C2SiTa [P3m1], neutral carbon antisite on the silicon site, 36-atom supercell by PBE => average DOS within approximately ±0.4 eV of the Fermi level 0.358 states/eV per atom
SrCu2As2 (strontium copper arsenide) [I4/mmm] by LDA => average DOS within approximately ±0.4 eV of the Fermi level 0.357 states/eV per atom
TaTi3Si3Ge [Pmm2] by LDA => average DOS within approximately ±0.4 eV of the Fermi level 0.591 states/eV per atom
Ni3S2 [R32], Cl substituting for S, under -3% of biaxial strain in the (0001) plane, 12.5% Cl by PBE => average DOS within approximately ±0.4 eV of the Fermi level 0.562 states/eV per atom
BaPtSi3 [I4mm] by r2SCAN => average DOS within approximately ±0.4 eV of the Fermi level 0.311 states/eV per atom
PbGe7 (lead germanide) [P3m1], neutral missing lead atom, 32-atom supercell by PBE => average DOS within approximately ±0.4 eV of the Fermi level 0.286 states/eV per atom
hcp silver, substitutional zinc, 1 in every 36 substituted by PBE (remark: doubtful) => average DOS within approximately ±0.4 eV of the Fermi level 0.253 states/eV per atom
Mg6AuAg intermetallic [P4/mmm], neutral missing silver atom, 32-atom supercell by LDA => average DOS within approximately ±0.4 eV of the Fermi level 0.342 states/eV per atom
CSi7 [P-43m] by revPBE => average DOS within approximately ±0.4 eV of the Fermi level 0.077 states/eV per atom, ΔE_mix vs. Fd-3m C and Fd-3m Si 178.0 meV atom⁻¹
alpha-gold monoselenide, bromine incorporated on the selenium sublattice (site 1 of 2), 1 in every 12 substituted by rVV10 => average DOS within approximately ±0.4 eV of the Fermi level 0.219 states/eV per atom
LaMn2Si2 (lanthanum manganese silicide) [I4/mmm], with -1.5% equibiaxial strain applied parallel to (001) by PBEsol => average DOS within approximately ±0.4 eV of the Fermi level 0.673 states/eV per atom, spin polarization ratio near the Fermi energy -11.11 %, maximum local spin moment 1.778 Bohr magnetons; vs expt.: unstrained LaMn2Si2 (I4/mmm): ordered moment = 2.74 μB (for Mn, 4.2 K, neutron powder diffraction)
Ta2NbIr intermetallic [Fm-3m] by rev-vdW-DF2 => average DOS within approximately ±0.4 eV of the Fermi level 0.535 states/eV per atom